Crystal & Symmetry & Method & Remark & net magnetization [μB/atom] & observed \\
\hline
hexagonal dinickel phosphide & - & r2SCAN+rVV10 & - & 0.00 & - \\
PrNi5 & P6/mmm & r2SCAN+D4 & 4f moments left out & 0.30 & - \\
EuO & Fm-3m & DFT-LDA & - & 3.42 & saturation moment per atom 3.4 μB (NaCl type, 0 K) \\
CsTi3Bi5 & P6/mmm & MS2 & - & 0.00 & - \\
Th3Si2 & P4/mbm & vdW-DF-cx & - & 0.00 & - \\
V$_5$Ge$_3$ & I4/mcm, No. 140 & rVV10 & - & 0.00 & - \\
CdI2-type cobalt dibromide & - & vdW-DF-cx & in its own antiferromagnetic order & 0.00 & - \\
C15 Fe$_2$Zr & - & BLYP & - & 1.03 & saturation moment per atom 1.047 μB (4.2 K, saturation magnetization) \\